- InAlPAs [P3m1]: HSEsol calculated minimum direct energy gap 1.403 eV
- LaPdSn [#216]: r2SCAN DOS near EF (about ±0.2 eV) 1.698 states/eV per atom, average electron speed at the Fermi level 1.948 10⁵ m/s
- SnSb2Te4, 2D sheet, under an in-plane biaxial strain of +0.8%: r2SCAN conduction band minimum below the vacuum level 4.37 eV
- In2GaAl2Sb5 [Cm]: LDA (remark: doubtful: it includes the strain energy of another functional's geometry) ΔEf -0.09 eV atom⁻¹
- CrTi6C4Al [#187], +1% biaxial strain parallel to (0001): r2SCAN mean atomic volume 12.8 Å3/atom
- CoNi4Si10 [#71]: GFN1-xTB (tight binding) mean atomic volume 14.6 Å3/atom
- w-BN [P63mc], +2% uniaxial strain along [0001]: r2SCAN lowest ω_opt(Γ) (< 0 if imaginary) 483.0 cm^-1, orientationally averaged electronic relative permittivity εr,∞ 4.495; vs lab value: unstrained BN (cubic): electronic permittivity 4.5 (polycrystal, 298 K, hot-pressed compact of crystallites, infrared reflectivity oscillator analysis)
- ScLuO3 [#156], uniaxial strain ∥ [1-100]: -3%, transverse dimensions constant: PBEsol (remark: doubtful) energy relative to the unstrained structure 10.30 meV/atom
- hexagonal perovskite BaVS3: HSE06+D3(BJ) calculated VBM–CBM gap 0.00 eV
- SnCdO2 [#8]: rev-vdW-DF2 theoretical density 6.755 g/cm^3, average nearest-neighbor distance ⟨dNN⟩ 2.188 Å, a 5.271 Å, b-axis length 4.755 Å, lattice parameter c 10.35 Å, ∠(a, c) of the conventional cell 94.50 deg
- Mg4SeTe3 [I-42m]: r2SCAN mean atomic volume 31.7 Å3/atom
- Pb2HfTiO6 [#87]: HSEsol calculated minimum direct energy gap 3.665 eV
- cubic GaP, +1.5% [110]/[001] shear strain: PBEsol lowest ω_opt(Γ) (< 0 if imaginary) 354.3 cm^-1
- Ca2V3O8 [#12]: PBE+U a 11.25 Å, b-axis length 6.246 Å, lattice parameter c 4.966 Å, ∠(a, c) of the conventional cell 111.1 deg
- TiGe2TaO6 [#123]: PBEsol a 3.945 Å, lattice parameter c 7.805 Å, theoretical density 6.427 g/cm^3, average nearest-neighbor distance ⟨dNN⟩ 2.054 Å
- β-KBiS2, fixed TlBiS2 cell: PBE0@PBE calculated VBM–CBM gap 2.75 eV; vs lab value: unstrained KBiS2 (R-3m): band gap 1.55 eV (powder, diffuse reflectance)